DFT results

At the EAM (force field) level, PtFeCo3Ni3 [P4mm] shows an average volume per atom of 11.3 Å³ per atom.

At the DFT (PBEsol) level, FeNiB2 [Pmc21] shows a ρ of 7.376 g/cm3, a mean nearest-neighbor separation of 1.948 angstrom, a lattice parameter a of 3.038 angstrom, a cell length b of 3.899 angstrom, a cell length c of 5.176 angstrom and a ⟨d_NN⟩ (Ni site, 7-fold coordination) of 2.111 angstrom.

According to DFT (PBEsol), In2AlPAs2 [I-4m2] has a calculated energy gap of 0.35 eV.

As measured, unstrained MnSb (P63/mmc) has an ordered moment of 3.3 μB (powder, for Mn, 293 K, form factor extrapolated to H = 0, neutron diffraction). According to DFT (PBEsol), NiAs-type manganese monoantimonide [P63/mmc] (cell parameters taken from MnBi) has an average DOS within approximately ±0.2 eV of the Fermi level of 0.546 states/eV per atom, a spin polarisation near the Fermi level of 3.89 % and a largest atomic spin magnetic moment of 3.406 μ_B.

According to rev-vdW-DF2, Ge2Ga2O5 [P-3m1] (at a pressure of 1 GPa) has a relative volume change of -1.421 %.

In the lab, HfCo (Pm-3m) shows a volume of 15.84 Å³/atom (diffraction). At the PET-OMat-S (machine-learned potential) level, B2 HfCo [Pm-3m] (remark: not the ground state) shows an average volume per atom of 15.7 Å³ per atom.

According to DFT (PBEsol), Zn2NCl [P3m1] has a formation energy from the elements of -0.32 eV/atom.

At the PET-OMat-S (machine-learned potential) level, CeYCo4Si4 [C2/m] (+2% equibiaxial strain in (001)) shows an elastic strain energy of 9.505 meV atom⁻¹ and a mean in-plane stress σ_∥ (positive = tensile) of 4.924 GPa.

According to DFT (PBEsol), CuGeO2 [Cmc21] (remark: doubtful: it relaxed to a cell whose proportions differ from the given one's by over 8%) has a formation energy from the elements of -0.79 eV/atom.

At the DFT (PBEsol) level, Te5Se7 [P1] (-1% biaxial strain in the (001) plane) shows an elastic strain energy of 1.159 meV atom⁻¹ and a mean in-plane stress σ_∥ (positive = tensile) of -0.610 GPa.

According to DFT-LDA, Pd2Ni3 [Immm] (spins antiparallel between neighbouring (110) planes) (remark: doubtful: it includes the strain energy of another functional's geometry) has a total energy relative to the FM-initialised calculation of 45.72 meV per Ni atom.

At the r2SCAN meta-GGA level, EuBaHfTiO6 [F-43m] (-3% biaxial strain in the (001) plane) shows a total magnetic moment per atom of 0.70 μ_B/atom.